Ni₅Ge₃ [C2/c], uniaxial strain ε = -2% along [001] | GGA-PBEsol | N(E) within ~0.4 eV of E_F 0.524 states/eV per atom | strain energy E_s 2.721 meV per atom | applied uniaxial stress (σ > 0 for tension) -3.573 GPa
AlB2-type VB₂ [P6/mmm], -1% biaxial strain parallel to (0001) | GGA-PBE | N(E) within ~0.2 eV of E_F 0.417 states/eV per atom | average v_F 4.845 10⁵ m/s | strain energy E_s 3.705 meV per atom | average in-plane stress (σ_xx + σ_yy)/2 (tensile > 0) -7.598 GPa
zinc-blende SnS | LDA | average volume per atom 32.0 Å³ per atom; vs experimental value: SnS (Pnma): volume 24.54 Å³/atom (diffraction)
ZrHf3O8 [I-42d] | MS2 | direction-averaged hole mass m_h (harmonic mean) 1.905 m0
β-Mn2V2O7 [C2/m], +2.4% uniaxial strain along [010] | GGA-PBE (remark: doubtful: the gap is so narrow that the bands may be crossed or inverted) | computed VBM–CBM gap 0.02 eV; vs experimental value: unstrained Mn2V2O7 (beta, monoclinic thortveitite-like, C2/m): band gap 1.75 eV (powder, UV-vis diffuse reflectance)
ordered Na₀.₅Li₀.₅Ta₀.₅Nb₀.₅O₃ [C2], -1% biaxial strain parallel to (100) | HSE06@PBE | computed VBM–CBM gap 5.85 eV
Zr₆AlSb [C2/m], +1% biaxial strain parallel to (001) | GGA-PBEsol | average volume per atom 21.3 Å³ per atom
CaAgCoAs₂ [I-4m2] | GGA-PBEsol (remark: not the ground state) | lattice constant a 4.138 Å | c-axis length 10.58 Å | density ρ 6.539 g cm⁻³ | average distance from each atom to its closest neighbor 2.624 Å | minimum first-shell coordination distance d_min of As 2.481 Å | maximum first-shell bond length around arsenic 2.550 Å
ordered CuIn₀.₅Ga₀.₅O₂ [P2/m], using the Cu₂InAlO₄ cell parameters | GGA-PBEsol (remark: doubtful) | static k value 9.4
VZr [Pm-3m], +2.4% strain along [001], no Poisson relaxation | PBE+rVV10L | computed VBM–CBM gap 0.00 eV
ordered Zr₀.₂₅Ti₀.₇₅Si₂ [Amm2], uniaxial strain ε = -0.8% along [010] | r²SCAN | maximum first-shell bond length around titanium 2.954 Å | average transverse strain 0.219 %
ordered Sb₂Se₀.₅Te₂.₅ [Cm] | rVV10 | average volume per atom 33.3 Å³ per atom
PtNi₃Ge₂Si₂ [P4mm], -3% biaxial strain parallel to (001) | rVV10 | N(E) within ~0.2 eV of E_F 0.322 states/eV per atom
RuRhCo₆ [Pmm2] | r²SCAN | net magnetic moment μ 1.43 μB/atom
ScInGa₂O₆ [R3] | GGA-PBE (remark: doubtful) | direction-averaged hole mass m_h (harmonic mean) 1.918 m0
ordered Ge₀.₂₅Si₀.₇₅O₂ [Immm], +1.5% biaxial strain parallel to (010) | rigid-ion Morse (force field) (remark: without LO-TO splitting) | highest Γ-point phonon frequency 1010 cm-1
Mo₂Pt₃Pd [Pmm2], -1% biaxial strain parallel to (001) | GGA-PBEsol | lattice constant a 2.713 Å | lattice parameter b 3.885 Å | c-axis length 8.290 Å | density ρ 16.79 g cm⁻³ | average distance from each atom to its closest neighbor 2.708 Å | minimum first-shell coordination distance d_min of Pt 2.699 Å
LiPCrO₄ [Pnma] | r²SCAN | net magnetic moment μ 0.00 μB/atom
MnTe [P6₃/mmc], +2.4% biaxial strain parallel to (0001) | GGA-PBEsol | lattice constant a 4.073 Å | c-axis length 12.65 Å | density ρ 6.669 g cm⁻³ | average distance from each atom to its closest neighbor 2.819 Å | minimum first-shell coordination distance d_min of Te 2.804 Å | maximum first-shell bond length around tellurium 2.865 Å; vs experimental value: unstrained MnTe (α, NiAs type, P63/mmc): density 6.062 g/cm³ (298 K, X-ray unit cell volume)
Mo2S3Te [P3m1] | PBE+D3(BJ) | electron effective mass 0.62 m0
SiO₂ [P1], -2.4% biaxial strain parallel to (001) | GGA-PBEsol | lattice constant a 4.820 Å | lattice parameter b 6.942 Å | c-axis length 7.243 Å | density ρ 1.984 g cm⁻³ | average distance from each atom to its closest neighbor 1.618 Å | minimum first-shell coordination distance d_min of Si 1.606 Å; vs experimental value: unstrained SiO2 (α-tridymite, triclinic (pseudo-orthorhombic), P1): density 2.281 g/cm³
RbNi4In6 [P-6m2] | GGA-PBEsol | computed VBM–CBM gap 0.00 eV
Pb₂Si₃CGe₄ [R3m], using the Sn₂Si₃CGe₄ cell parameters | GGA-PBEsol (remark: doubtful) | N(E) within ~0.2 eV of E_F 0.220 states/eV per atom
Al₂B₂N₃P [Pmm2] | rev-vdW-DF2 | lattice constant a 2.760 Å | lattice parameter b 6.095 Å | c-axis length 5.627 Å | density ρ 2.607 g cm⁻³ | average distance from each atom to its closest neighbor 1.625 Å